DFT results

We ran derived from perturbation theory for the dielectric response (r2SCAN) on triclinic Hg2SCN [No. 2] and found that its birefringence within the layers is 1.655.
When tetragonal Tl2FeIF4 [No. 123] (element: Fe) is calculated with r2SCAN+U+V (U and V by linear response), the largest moment of an atom by r2SCAN+U+V is 4.04 μB.
We ran r²SCAN on monoclinic La2W3O12 [No. 15] and found that its density is 6.56 g/cm³, its energy above competing phases is -4 meV/atom and its cohesive energy is 6.74 eV/atom. In the lab, it shows a density of 6570 kg/m³, or 6.57 g/cm³.
When GaAs is calculated with HSE06, the computed least direct gap is 1.45 eV. Experimentally, it has a band gap of 1.42 eV (zincblende, 297 K, earlier measurement quoted from literature).
We ran r²SCAN on rhombohedral Li3Al2 [No. 166] and found that its resistivity at 300 K is 11 μΩ cm.
When Na2S [R3m] is calculated with r2SCAN+rVV10, the volume is 22 Å³ per atom. When Na2S (Fm-3m) is measured, the volume is 23.39 Å³/atom (diffraction).
When tetragonal ZnBeI4 [No. 82] is calculated with r2SCAN+rVV10, the density is 4.72 g/cm³, the energy above competing phases is 2 meV/atom and the cohesive energy is 2.56 eV/atom.
We ran r²SCAN on KLa2CuS4 [Cmcm] and found that its energy of formation is -2.0 eV per atom.
We ran r²SCAN on tetragonal Li2Hg2Zn [No. 83] and found that its density is 9.23 g/cm³, its energy above competing phases is 65 meV/atom, its cohesive energy is 1.36 eV/atom and its states at Fermi level is 0.28 per eV per atom.
We ran HSE06 on monoclinic BeGeN2 [No. 6] and found that its net moment is 0.0 μB per atom.
We ran r²SCAN on tetragonal Li7O2BrCl2 [No. 139] and found that its volume is 13 Å³ per atom.
When rhombohedral Ba2Mg(BO3)2 [No. 166] is calculated with HSE06, of the electrons alone, at long wavelengths, the birefringence is 0.112 and the refractive index is 1.779.
We ran r2SCAN+rVV10 on tetragonal ZrSnTe [No. 129] and found that its volume is 24 Å³ per atom.
We ran HSE06 on orthorhombic CsVTeO6 [No. 46] and found that its electronic permittivity is 4.06, its lowest optical vibration at Γ is 52 cm⁻¹, its highest vibration at Γ, with the longitudinal shift is 1062 cm⁻¹, its largest principal Born charge of V is 7.55 e and its largest principal refractive index is 2.07.
We ran r²SCAN on trigonal Rb2Al2Sb2O7 [No. 164] and found that its energy of formation is -2.3 eV per atom.
When rhombohedral AlSiTe3 [No. 148] is calculated with r²SCAN, the net moment is 0.0 μB per atom.